{"compound": "Cu3GaSe4", "space_group": "Pmn21", "method": "DFT (r2SCAN)", "calculated density [g/cm3]": 5.70, "ΔE vs. competing phases [meV atom⁻¹]": 14, "energy of cohesion [eV/atom]": 3.46, "N(E_F) [per eV per atom]": 0.66}
{"compound": "LiSc3O3", "space_group": "Pm-3m", "method": "DFT (r2SCAN)", "incompressibility [GPa]": 138}
{"compound": "PbYBiZrO6", "space_group": "R3", "method": "r2SCAN+rVV10", "volume per atom [Å^3/atom]": 15}
{"compound": "Bi2TiO5", "space_group": "Cmc21", "method": "r2SCAN with spin-orbit coupling", "r2SCAN spin splitting at the valence band maximum [meV]": 0.000, "r²SCAN linear spin-splitting constant α_VBM [eV Å]": 0.03, "r2SCAN Rashba fraction of the VBM spin texture [%]": 0.00, "CB-edge spin splitting Δ_c from r2SCAN [meV]": 70, "r2SCAN k-linear spin-splitting coefficient at the CBM [eV Å]": 0.53}
{"compound": "CrN", "space_group": "P-6m2", "method": "DFT (r2SCAN)", "volume per atom [Å^3/atom]": 8, "experiment": "CrN (Fm-3m): volume = 8.92 Å³/atom (diffraction)"}
{"compound": "V2Mo3O14", "space_group": "Pc", "method": "r2SCAN+U", "volume per atom [Å^3/atom]": 13}
{"compound": "Ni4MnO5", "space_group": "R-3m", "method": "r2SCAN+U", "heat of formation [eV/atom]": -1.4}
{"compound": "KLaCu2B2S6", "space_group": "P1", "method": "HSE06, of the electrons alone, at long wavelengths", "birefringence": 0.475, "refractive index n": 2.137}
{"compound": "Lu5BiPtSn5O21", "space_group": "P-3m1", "method": "DFT (r2SCAN)", "heat of formation [eV/atom]": -2.5}
{"compound": "Ta6InSb (110) surface", "space_group": "Pm-3", "method": "DFT (r2SCAN)", "surface energy per unit area [J m⁻²]": 2.1}
{"compound": "BaAg9 (0001) surface", "space_group": "P-31m", "method": "DFT (r2SCAN)", "surface energy per unit area [J m⁻²]": 0.6}
{"compound": "Nb2B2C", "space_group": "P-6m2", "method": "DFT (r2SCAN)", "volume per atom [Å^3/atom]": 10}
{"compound": "Ca2ThGeMo2O12", "space_group": "I41/a", "method": "hybrid DFT (HSE06)", "calculated density [g/cm3]": 5.49, "ΔE vs. competing phases [meV atom⁻¹]": 25}
{"compound": "Sr3Ir2O8", "space_group": "P2_1/m", "method": "DFT (r2SCAN)", "largest site-resolved magnetic moment [Bohr magnetons]": 0.79, "saturation magnetic polarisation J_s [T]": 0.00, "ferromagnetic stabilization energy relative to the lowest competing magnetic order [meV per magnetic atom]": -21}
{"compound": "zirconium difluoride", "space_group": "P-1", "method": "DFT (r2SCAN)", "net spin moment [Bohr magnetons per atom]": 0.0}
{"compound": "SmRhBi", "space_group": "Pnma", "method": "DFT (r2SCAN)", "bulk resistivity at room temperature [μΩ·cm]": 66}